Calculated properties

r2SCAN+rVV10 predicts that ZrSrGeO5 in No. 15 has a computed VBM–CBM gap of 4.35 eV.

r2SCAN+rVV10 gives the InS(0001) surface in No. 160 an E_surf of 0.13 J m-2.

DFT (r2SCAN) predicts that CsZn4B3O9 in No. 13 has a bulk modulus K of 72 GPa.

DFT (r2SCAN) predicts that the AlV3C2(0001) surface in No. 194 has an E_surf of 2.42 J m-2.

DFT (r2SCAN) predicts that the pyrochlore V2Lu2O7(110) surface has an E_surf of 1.20 J m-2.

DFT (r2SCAN) predicts that the (112) surface of Ca3Pd4As4 in Pmmm has an E_surf of 0.83 J m-2.

the study of a defect (r2SCAN, against HSE06's band edges, with one trapped carrier's self-interaction removed) gives a Rb vacancy (VRb) in Rb2GeTe3O12 in No. 166 an E_f(defect) at E_F = (E_V + E_C)/2 for the most favorable chemical potentials of 2.63 eV.

DFT (r2SCAN) gives the TlS(0001) surface in No. 166 an ionization potential of 4.41 eV.

the study of doping limits (r2SCAN, against HSE06's band edges) gives double perovskite ReSr2LiO6 in No. 87 an n-type doping limit below the CBM of -1.17 eV, a p-type doping limit above the VBM of 1.66 eV and a lesser of the p-type doping limit above E_V and the n-type doping limit below E_C of -1.17 eV.

hybrid DFT (HSE06) predicts that Cu2MgSiS4 in Pmn21 has a computed VBM–CBM gap of 3.09 eV. Experimentally, it has a band gap of 3.2 eV (powder, UV/Vis/NIR diffuse reflectance).

r2SCAN+rVV10 gives the (201) surface of Ga4Sb2S9 in P21/m (remark: perhaps lowered by a distortion) an E_surf of 0.36 J m-2.

DFT-PBEsol gives the ReNb(111) surface in No. 65 an E_surf of 3.05 J m-2.

hybrid DFT (HSE06) gives MgHgTe2 in I-42d a computed smallest direct gap of 1.57 eV and a computed energy gap including spin-orbit interaction of 1.28 eV.

DFT (r2SCAN) predicts that ZnCdMg2S4 in No. 121 has a bulk modulus K of 64 GPa.

DFT-PBEsol gives the Pt2LuSi(211) surface in No. 62 a work function of 4.40 eV.

r2SCAN+rVV10 predicts that the ScCuBaS3(130) surface in No. 63 has an ionization potential of 4.06 eV.

DFT (r2SCAN) predicts that the Al3ZnTi2(131) surface in No. 65 has a work function of 4.42 eV.

DFT (r2SCAN) gives AuSbO3 in No. 12 a calculated density of 7.87 g/cm3, a cohesion energy of 3.87 eV/atom and a density of states at the Fermi level of 0.03 per eV per atom.

r2SCAN+rVV10 gives AlLa5Te4 in No. 87 a formation enthalpy of -1.55 eV/atom.

DFT (r2SCAN) gives the Ni2Co2MgY(011) surface in No. 44 a COOH adsorption energy using the regularized-restored SCAN (r²SCAN) functional of -3.13 eV, a HCOO adsorption energy using the regularized-restored SCAN (r²SCAN) functional of -4.17 eV and an adsorption energy of COOH relative to that of HCOO at the r²SCAN level of 1.041 eV.

r2SCAN+rVV10 gives the MnK6Te4(11-20) surface in No. 186 an E_surf of 0.32 J m-2.

hybrid DFT (HSE06) predicts that ZnCu2GeTe2S2 in No. 5 has a computed smallest direct gap of 1.02 eV and a computed energy gap including spin-orbit interaction of 0.92 eV.

RPBE gives the (001) surface of FeIr5 in C2/m (slab: large) an E_ads of CO (RPBE) of -1.952 eV.

r2SCAN+rVV10 gives GaN a m_e* of 0.19 mₑ. Measurements on it find an electron mass of 0.2 m_e (wurtzite, 300 K).